DFT results

DFT (r2SCAN) run on Fe3O2(O2)3 [R-3m], (01-15) surface finished: E_surf = 0.6 J m⁻²
strained cells' levels (r2SCAN, without spin-orbit coupling) run on SnWO4 [Pnna], temperature: 900, bands: hse06, carriers: electrons, doping: 19 finished: electron deformation potential = 3.9 eV
DFT (PBEsol) run on Ga2GeSi5As2 [R-3m, No. 166] finished: net spin moment = 0.0 μB/atom
r2SCAN+rVV10, from the Fermi surface run on In4CaNaN4 [P2/m, No. 10] finished: mean plasma energy ħω_p = 0.88 eV
DFT (r2SCAN) run on LiAuGe2Cl6 [R-3], (11-20) surface finished: E_surf = 0.0 J m⁻²
DFT (r2SCAN) run on NaCuMgSiS4 [Pc] finished: average volume per atom = 21 Å3/atom
DFT (r2SCAN) run on calcium oxide [P6_3/mmc, No. 194], temperature: 300, grain: 20 finished: phonon thermal conductivity κph in the direction where it is highest, from the Boltzmann equation with r2SCAN at 300 K = 64.49 W/(m K), average LTC at 300 K excluding isotope scattering, from r2SCAN Boltzmann transport calculations = 44.22 W/(m K), four-phonon contribution to the total scattering rate of heat-carrying phonons at 300 K (BTE, r2SCAN) = 5.5 %, r2SCAN BTE mean free path Λ50 at 50% thermal conductivity accumulation at 300 K = 76.8 nm, aa component of the lattice thermal conductivity tensor at 300 K (BTE with r2SCAN force constants) = 32.25 W/(m K), κ_lat,b (300 K, BTE, r2SCAN) = 32.25 W/(m K) [measured: CaO (Fm-3m): thermal conductivity 14 W/(m K) (ceramic, pore-free)]
r2SCAN+U run on GaNiCs2O4 [I-4, No. 82] finished: average volume per atom = 18 Å3/atom
r2SCAN+U run on Ac2MnO4 [P42/ncm] finished: net spin moment = 0.0 μB/atom
hybrid DFT (HSE06) run on Mg7Ge2Bi2 [P-4m2] finished: average volume per atom = 26 Å3/atom
r2SCAN+rVV10 run on 2H-MoS2 [P63/mmc] finished: heat of formation = -1.0 eV per atom [measured: formation enthalpy -271.8 kJ/mol (molybdenite, 298.15 K)]
DFT (r2SCAN) run on Hf4PbSr3Ge4O20 [P-1, No. 2] finished: modulus of elasticity in shear = 46 GPa, elastic modulus = 121 GPa
phonons alone in PBEsol, at 300 K run on Mg3ScB8 [P6/mmm, No. 191] finished: electron mean free path at 300 K = 21.4 nm
the Boltzmann equation for a metal (r2SCAN, scaled by Ziman's formula, with PBEsol's spin-orbit correction) run on Hf2SnB [P63/mmc], spin-orbit: if heavy finished: Ziman resistivity ρe-ph at T = 77 K (r²SCAN plus SOC correction, if any) = 2.74 μΩ cm
r2SCAN+rVV10 run on NaBi3S4 [Pm-3m] finished: heat of formation = -0.5 eV per atom
DFT (r2SCAN) run on CuKTe4 [P2_12_12_1, No. 19] finished: modulus of elasticity in shear = 8 GPa, elastic modulus = 21 GPa
Boltzmann transport at a constant relaxation time (r2SCAN's bands fitted to HSE06's, with spin-orbit coupling) run on Hf2KSbSe6 [P-31m, No. 162], temperature: 600, bands: hse06, doping: 21 finished: n-type Seebeck coefficient S (CRTA, n = 10²¹ cm⁻³, T = 600 K) = -174 μV K⁻¹, electron conductivity effective mass at n = 10²¹ cm⁻³ and 600 K = 3.01 m_e, electron complexity factor at 600 K and n = 10²¹ cm⁻³ = 1.4, n-type PF_max (600 K, τ = 10 fs) = 28.3 μW/(cm K²), doping-optimised n-type power factor along the most favourable axis at 600 K for a 10 fs scattering time = 41.9 μW/(cm K²), best-to-worst-axis S²σ ratio at 600 K, at the electron concentration that maximises the best-axis S²σ = 24.6
DFT (r2SCAN) run on ThW6S8 [R-3] finished: ρ_calc = 9.58 g/cc, ΔE vs. competing phases = 147 meV atom⁻¹, E_coh per atom = 6.02 eV per atom
DFT (r2SCAN) run on LiB12 [R-3m, No. 166] finished: ρ_calc = 2.51 g/cc, ΔE vs. competing phases = 148 meV atom⁻¹, E_coh per atom = 5.79 eV per atom, electronic density of states at the Fermi level N(EF) = 0.20 per eV per atom
r2SCAN+rVV10 run on InZn [P6_3/mmc, No. 194] finished: ρ_calc = 7.24 g/cc, ΔE vs. competing phases = 23 meV atom⁻¹, E_coh per atom = 2.14 eV per atom, electronic density of states at the Fermi level N(EF) = 0.29 per eV per atom
r2SCAN+rVV10 run on Ga7AlSb4As4 [P-42m] finished: net spin moment = 0.0 μB/atom
hybrid DFT (HSE06) run on In2AlSb3 [I-4m2] finished: calculated minimum direct band gap = 0.94 eV
DFT (r2SCAN) run on Pb3TlCa4 [Cmmm, No. 65] finished: ρ_calc = 7.00 g/cc, E_coh per atom = 2.97 eV per atom, electronic density of states at the Fermi level N(EF) = 0.358 per eV per atom
hybrid DFT (HSE06) run on magnesium zirconate [R3c, No. 161] finished: calculated minimum direct band gap = 6.46 eV
hybrid DFT (HSE06) run on NbVTe2Cl6O2F8 [Cm] finished: calculated energy gap including spin-orbit interaction = 4.13 eV
DFT (r2SCAN) run on yttrium tungstate [R-3c, No. 167] finished: ρ_calc = 4.10 g/cc, ΔE vs. competing phases = 17 meV atom⁻¹, E_coh per atom = 6.74 eV per atom [measured: Y2W3O12 (Pbcn): density 4.4 g/cm³]
r2SCAN+U run on WCrO4 [Cmmm, No. 65], temperature: 300 finished: 4-phonon to total scattering rate ratio τ_4ph⁻¹/τ_tot⁻¹ for heat-carrying modes (phonon BTE, r2SCAN+U, 300 K) = 2.8 %, thermal-conductivity-weighted median phonon mean free path Λ50 at 300 K (Boltzmann transport, r2SCAN with Hubbard U) = 71.4 nm, enhancement of lattice thermal conductivity by isotopic purification at 300 K (r2SCAN+U) = 1.4 %
DFT (r2SCAN) run on zinc blende beryllium polonide [F-43m, No. 216] finished: modulus of elasticity in shear = 35 GPa, elastic modulus = 85 GPa
DFT (r2SCAN) run on VTiC2(10-10) surface [P6_3/mmc, No. 194] finished: E_surf = 2.1 J m⁻²
hybrid DFT (HSE06) run on ZnCdSe2 [I-42d, No. 122] finished: calculated minimum direct band gap = 1.90 eV [measured: ZnCdSe2 (alloy, F-43m): band gap 2.1 eV (experimental value quoted from Adachi's 2009 compilation)]
DFT (r2SCAN) run on chalcopyrite CdSiAs2 [I-42d] finished: heat of formation = -0.2 eV per atom [measured: formation enthalpy -74.5 kJ/mol]
r2SCAN+rVV10 run on SnBe7Te8 [P3m1, No. 156] finished: ρ_calc = 5.25 g/cc, ΔE vs. competing phases = 40 meV atom⁻¹, E_coh per atom = 3.57 eV per atom